Simulation summary

DFT-HSE06 gives Sr$_{3}$ONF (Imm2, No. 44) an atomic volume of 18.2 A^3/atom. DFT-r2SCAN gives TaW2Mo (Fm-3m) an atomic volume of 16.2 A^3/atom. DFT-r2SCAN gives PdNi$_{2}$Co$_{3}$ (C2/m, No. 12) an atomic volume of 11.4 A^3/atom. DFT-r2SCAN gives Nd3Ni3Sb4 (I-43d) an atomic volume of 22.4 A^3/atom. r2SCAN+rVV10 gives Cu$_{6}$Cs (P$\bar{3}$m1, No. 164) an atomic volume of 23.7 A^3/atom. r2SCAN+rVV10 predicts that YSc3Pt4Sb4 (P-43m) has an atomic volume of 21.8 A^3/atom. DFT-r2SCAN predicts that Li$_{2}$Si$_{4}$O$_{9}$ (C2/c, No. 15) has an atomic volume of 12.3 A^3/atom. DFT-HSE06 predicts that InBe$_{2}$HgCuTe$_{5}$ (P1, No. 1) has an atomic volume of 27.7 A^3/atom. DFT-r2SCAN gives Nb$_{4}$La$_{3}$C$_{5}$ (Immm, No. 71) an atomic volume of 18.0 A^3/atom. r2SCAN+rVV10 predicts that In$_{17}$GdAs$_{6}$Se$_{36}$ (P1, No. 1) has an atomic volume of 26.1 A^3/atom. r2SCAN+rVV10 gives In$_{2}$Bi$_{2}$Se$_{5}$ (P$\bar{3}$m1, No. 164) an atomic volume of 27.1 A^3/atom. r2SCAN+rVV10 predicts that Mg$_{3}$Si$_{2}$Se$_{6}$ (P$\bar{3}$1c, No. 163) has an atomic volume of 22.7 A^3/atom. r2SCAN+rVV10 predicts that Rh$_{2}$Si$_{3}$Te$_{3}$ (Pc, No. 7) has an atomic volume of 21.1 A^3/atom. DFT-r2SCAN predicts that Ti$_{10}$Ge$_{5}$N$_{18}$ (Cm, No. 8) has an atomic volume of 10.7 A^3/atom. r2SCAN+rVV10 predicts that Ti6PdZn (F4132) has an atomic volume of 15.9 A^3/atom. DFT-HSE06 predicts that CsSc3Ta2W2O16 (P2/c) has an atomic volume of 12.9 A^3/atom. DFT-r2SCAN gives Nb$_{2}$Ti$_{3}$Sr$_{4}$O$_{15}$ (R$\bar{3}$m, No. 166) an atomic volume of 12.6 A^3/atom. DFT-r2SCAN predicts that GeSi$_{2}$ (I4$_{1}$/amd, No. 141) has an atomic volume of 20.9 A^3/atom. DFT-r2SCAN predicts that Cu$_{2}$Pd$_{5}$La (I4/mmm, No. 139) has an atomic volume of 15.9 A^3/atom. r2SCANh gives Ga₂₅TlSbAs₂₅ (P1, no. 1) an atomic volume of 23.0 A^3/atom. DFT-r2SCAN predicts that GaPt$_{8}$ (I4/mmm, No. 139) has an atomic volume of 15.1 A^3/atom. DFT-r2SCAN predicts that La$_{2}$NSe (P4/nmm, No. 129) has an atomic volume of 24.5 A^3/atom. PBE0 gives Al$_{2}$CaO$_{4}$ (P2$_{1}$/m, No. 11) an atomic volume of 10.3 A^3/atom. Experimentally, Al2CaO4 (P21/c) has a volume of 12.73 Å³/atom (diffraction). r2SCAN+rVV10 predicts that AlSb (Pnnm, No. 58) has an atomic volume of 30.0 A^3/atom. When AlSb (F-43m) is measured, the volume is 28.86 Å³/atom (diffraction).